{"compound": "rutile-type MnF2", "measured": "volume 13.11 Å³/atom (diffraction)", "method": "LDA", "V/N [Å3/atom]": 12.2}
{"compound": "rock-salt LiF", "method": "LDA", "remark": "doubtful", "harmonic average of the effective mass of holes over crystal directions [m_0]": 2.245}
{"compound": "orthorhombic HfZrTiN3 (hafnium zirconium titanium nitride)", "space_group": "Imm2, no. 44", "system": "[100] axis strained uniaxially by -0.8%", "method": "PBEsol", "V/N [Å3/atom]": 10.9}
{"compound": "tetragonal Ti2AgCu intermetallic", "space_group": "P4mm, no. 99", "system": "+1.12% [001]/[100] shear strain", "method": "PET-OMat-S (machine-learned potential)", "strain-induced change in total energy [meV atom⁻¹]": 0.508, "τ_shear [GPa]": 0.921}
{"compound": "GaAl2As2P", "space_group": "Cm", "system": "+3.6% uniaxial strain along [100]", "method": "HSE06@PBE", "computed energy gap [eV]": 1.88}
{"compound": "orthorhombic Ga3P2As", "space_group": "Imm2, no. 44", "method": "HSE06", "computed Eg^dir [eV]": 2.388}
{"compound": "Fe3Ni3Se4", "space_group": "Cm", "method": "PET-OMat-S (machine-learned potential)", "remark": "without LO-TO splitting", "highest phonon wavenumber at q = 0 (without LO–TO splitting) [cm⁻¹]": 254}
{"compound": "D03 Fe3Ga", "space_group": "Fm-3m", "method": "PBEsol", "heat of formation [eV/atom]": -0.13}
{"compound": "monoclinic In3SbS2Se4", "space_group": "Cm, no. 8", "method": "PET-MAD-S 1.6+D3(BJ) (machine-learned potential)", "GH [GPa]": 11.37, "aggregate Young's modulus Y (VRH) [GPa]": 30.41, "VRH Poisson's ratio": 0.337}
{"compound": "SbInSe2Te", "system": "two-dimensional crystal, +0.5% in-plane biaxial strain", "method": "PBEsol", "nearest-neighbor distance averaged over all atoms [Å]": 2.840, "geometric thickness (center to center of the outermost atoms) [Å]": 6.579, "shortest center-to-vertex distance in the Sb coordination polyhedron [Å]": 2.797, "distance from antimony to the furthest atom in its first coordination sphere [Å]": 2.982}
{"compound": "Ta2NbSi6", "space_group": "C222", "system": "+1.5% biaxial strain in the (001) plane", "method": "PBEsol", "DOS within ~0.2 eV of EF [states/eV per atom]": 0.356, "strain-induced change in total energy [meV atom⁻¹]": 8.156, "mean in-plane stress σ∥ (positive = tensile) [GPa]": 6.085}
{"compound": "fcc Au", "measured": "C44 42.4 GPa (single crystal, 300 K), Poisson's ratio 0.42, longitudinal speed of sound 3240 m/s, or 3.24 km/s (293 K, hard-drawn), transverse speed of sound 1.19 km/s (polycrystal), Debye temperature 165 K (fcc, 0 K, calorimetric)", "method": "PBE+D3(BJ)", "stiffness matrix element C44 [GPa]": 37.99, "VRH Poisson's ratio": 0.425, "isotropic aggregate VP [km/s]": 3.232, "polycrystalline transverse sound velocity [km/s]": 1.169, "Debye temperature from elastic wave velocities [K]": 152.2}
{"compound": "tetragonal NaMnP (sodium manganese phosphide)", "space_group": "P4/nmm, no. 129", "system": "-0.5% isotropic strain within the (100) plane", "method": "SevenNet-0 (machine-learned potential)", "strain-induced change in total energy [meV atom⁻¹]": 0.210, "mean in-plane stress σ∥ (positive = tensile) [GPa]": -0.402}
{"compound": "trigonal ordered Na0.5Li0.5TaO2", "space_group": "P-3m1, no. 164", "system": "-0.8% isotropic strain within the (0001) plane", "method": "PBE", "strain-induced change in total energy [meV atom⁻¹]": 2.313, "mean in-plane stress σ∥ (positive = tensile) [GPa]": -4.152}
{"compound": "trigonal ordered In0.75Al0.25P0.75As0.25", "space_group": "P3m1, no. 156", "method": "PBEsol", "V/N [Å3/atom]": 24.7}
{"compound": "wurtzite ZnO", "space_group": "P63mc", "measured": "band gap 3.37 eV (wurtzite)", "method": "PBE0@PBE", "computed Eg^dir [eV]": 3.286}
{"compound": "tetragonal Ba2TiNbO6 (barium titanium niobium oxide)", "space_group": "P4/mmm, no. 123", "system": "at 2.5 GPa", "method": "MACE-MPA-0 (machine-learned potential)", "remark": "without LO-TO splitting", "highest phonon wavenumber at q = 0 (without LO–TO splitting) [cm⁻¹]": 484}
{"compound": "monoclinic ordered W0.25Mo0.75S0.75Te1.25", "space_group": "Pm, no. 6", "method": "rev-vdW-DF2", "V/N [Å3/atom]": 23.0}
{"compound": "ordered In0.5Ga0.5S0.5Se0.5", "system": "two-dimensional crystal, -1% in-plane biaxial strain", "method": "PBEsol", "harmonic average of the effective mass of holes over crystal directions [m_0]": 0.270, "strain-induced change in total energy [meV atom⁻¹]": 1.885, "mean in-plane stress (σxx + σyy)/2 (negative in compression) [N/m]": -0.880}
{"compound": "orthorhombic VCo3Si8 (vanadium cobalt silicide)", "space_group": "Cmmm, no. 65", "method": "PBE", "heat of formation [eV/atom]": -0.26}
{"compound": "rock-salt NaBr", "measured": "volume 26.65 Å³/atom (305 K, diffraction)", "method": "r²SCAN", "V/N [Å3/atom]": 26.3}
{"compound": "monoclinic Ga6N5P", "space_group": "Cm, no. 8", "system": "[010] axis strained uniaxially by +1.5%", "method": "MACE-MPA-0 (machine-learned potential)", "V/N [Å3/atom]": 13.2}
{"compound": "TiSn2S6 (titanium tin sulfide)", "system": "two-dimensional crystal, -0.75% in-plane biaxial strain", "method": "LDA", "E_vac − E_VBM [eV]": 6.41}
{"compound": "Zr2TiO6", "space_group": "P-3m1", "system": "at 12 GPa", "method": "PET-MAD-S 1.6+D3(BJ) (machine-learned potential)", "V/N [Å3/atom]": 9.9}
{"compound": "monoclinic CoPt2NiSi4 (cobalt platinum nickel silicide)", "space_group": "Pm, no. 6", "system": "+1% isotropic strain within the (001) plane", "method": "PBEsol", "DOS within ~0.2 eV of EF [states/eV per atom]": 0.259, "strain-induced change in total energy [meV atom⁻¹]": 2.768, "mean in-plane stress σ∥ (positive = tensile) [GPa]": 3.266}
{"compound": "InSn", "space_group": "Cmme", "system": "at 1.5 GPa", "method": "rev-vdW-DF2", "DOS within ~0.2 eV of EF [states/eV per atom]": 0.477, "mean carrier speed at the Fermi energy [10⁵ m/s]": 10.49}
{"compound": "monoclinic ordered AlAs0.25P0.25Sb0.5", "space_group": "Pm, no. 6", "system": "at 1.5 GPa", "method": "PBE", "V/N [Å3/atom]": 25.3}
{"compound": "Ba2LuNi3O7", "space_group": "Pmmm", "method": "r²SCAN", "net magnetization [Bohr magnetons per atom]": 0.38}
{"compound": "hafnon (HfSiO4)", "system": "+1.12% [100]/[001] shear strain", "measured": "unstrained HfSiO4 (I41/amd): highest zone-centre phonon 1018 cm⁻¹ (Raman spectroscopy)", "method": "PBE", "remark": "without LO-TO splitting", "highest phonon wavenumber at q = 0 (without LO–TO splitting) [cm⁻¹]": 979}
{"compound": "tetragonal ordered W0.5Mo0.5O3", "space_group": "P4/mmm, no. 123", "system": "at 9 GPa", "method": "PBE", "ΔV/V0 [%]": -3.684}
{"compound": "monoclinic ordered Hf0.5Zr0.5GeO4", "space_group": "P2, no. 3", "system": "-1% isotropic strain within the (100) plane", "method": "PBEsol", "computed energy gap [eV]": 3.55}
{"compound": "CuF2 (copper fluoride)", "system": "two-dimensional crystal, +2.4% in-plane biaxial strain", "method": "PBE", "net magnetization [Bohr magnetons per atom]": 0.33}